First-principles data

compound & symmetry & system & functional & result & expt. \\
\hline
HfAsSe & Immm & - & HSE06 & formation enthalpy -1.19 eV per atom & - \\
orthorhombic SiTe & Cmc2_1, No. 36 & - & HSE06+D3 & formation enthalpy -0.02 eV per atom & - \\
trigonal In2Sc4O9 & P-3c1, No. 165 & - & PBE0 & formation enthalpy -3.01 eV per atom & - \\
olivine-type Mn2SiS4 & Pnma & - & r2SCAN & modulus of rigidity 31 GPa; elastic modulus 80 GPa & - \\
monoclinic Rb4P2Se9 & C2/c, No. 15 & - & AMSET without the carriers' screening of phonons (r²SCAN's bands fitted to HSE06's, with spin-orbit coupling) & relative contribution of polar optical phonons to hole scattering in the pure crystal at 600 K 97 %; best-to-worst-axis S²σ ratio at 600 K from AMSET, at the hole concentration that maximises the best-axis S²σ 2.6; p-type PF_max (AMSET, best axis, 600 K) 0.4 μW/(cm K²); AMSET electrical conductivity at 600 K for a hole concentration of 10¹⁹ cm⁻³ 0.00 S/cm; μh (p = 10¹⁹ cm⁻³, 600 K, AMSET) 0.0 cm²/Vs & - \\
trigonal Ta7Ba8O24 & P3m1, No. 156 & - & r²SCAN, from the Fermi surface & mean plasma energy ħω_p 1.12 eV & - \\
AuSi & Pnma & (100) surface & r2SCAN & surface formation energy 0.76 J/m2 & - \\
trigonal ScCu2YTe4 & P3m1, No. 156 & - & r²SCAN+rVV10 & density ρ 6.01 g/cm^3; energy above the convex hull of competing phases 37 meV per atom; crystal binding energy relative to isolated atoms 4.32 eV per atom & - \\
hexagonal Ba3NaO(10-10) surface & P6_3/mmc, No. 194 & - & r2SCAN & surface formation energy 0.25 J/m2 & - \\
Ti3VC4 & R-3m & - & r²SCAN, from the optical spectrum & conduction-electron plasma energy 3.59 eV & - \\
trigonal AlGaCu2O4 & P-3m1, No. 164 & - & r2SCAN & r2SCAN Boltzmann-transport lattice thermal conductivity κl along the best-conducting direction at 300 K 52.48 W/m·K; increase in κL from natural abundance to isotopically pure at 300 K in r2SCAN 1.6 % & - \\
trigonal Bi2Mg2Ca & P-3m1, No. 164 & - & HSE06 & mean atomic volume 30.1 Å3/atom & volume = 29.57 Å³/atom (173 K, diffraction) \\
LiCu5I6 & C2 & - & r2SCAN & calculated Kane energy EP of the lowest direct interband transition 4.57 eV & - \\
monoclinic Sr4GeI4 & C2/m, No. 12 & - & r²SCAN+rVV10 & formation enthalpy -1.57 eV per atom & - \\
orthorhombic CoFeP & Pnma, No. 62 & - & r2SCAN & mean atomic volume 10.8 Å3/atom & - \\
tetragonal ReGd2O5 & P4/n, No. 85 & - & r2SCAN & density ρ 9.18 g/cm^3; energy above the convex hull of competing phases -14 meV per atom; crystal binding energy relative to isolated atoms 6.74 eV per atom & - \\
tetragonal AuCuHf & P4/nmm, No. 129 & - & r2SCAN & density ρ 14.49 g/cm^3; energy above the convex hull of competing phases 102 meV per atom; crystal binding energy relative to isolated atoms 4.89 eV per atom; density of states at the Fermi energy 0.34 per eV per atom & - \\
orthorhombic RhTbSb & Pnma, No. 62 & - & r2SCAN & formation enthalpy -1.13 eV per atom & - \\
rhombohedral Bi3YSe6 & R-3, No. 148 & - & r²SCAN+rVV10 & mean atomic volume 31.1 Å3/atom & - \\
Ca3In4Sn & Cmcm & (010) surface & r²SCAN+rVV10 & work function φ 3.26 eV & - \\
tetragonal HgBa2 & I4/mmm, No. 139 & - & vdW-DF3-opt2 & density ρ 6.09 g/cm^3; energy above the convex hull of competing phases -8 meV per atom; density of states at the Fermi energy 1.07 per eV per atom & - \\
orthorhombic AlV5C2(0 1 0) surface & Immm, No. 71 & - & r2SCAN & work function φ 3.64 eV & - \\
Th4N & Pm-3m & - & the bands' velocities (r²SCAN, with PBEsol's spin-orbit correction) & ħω_p (r2SCAN, incl. any SOC correction) 4.37 eV & - \\
monoclinic SnBa2S4 & P2_1/c, No. 14 & - & DD-r²SCANH with spin-orbit coupling & DD-r²SCANH Eg(min. direct) − Eg(fundamental) 0.00 eV & - \\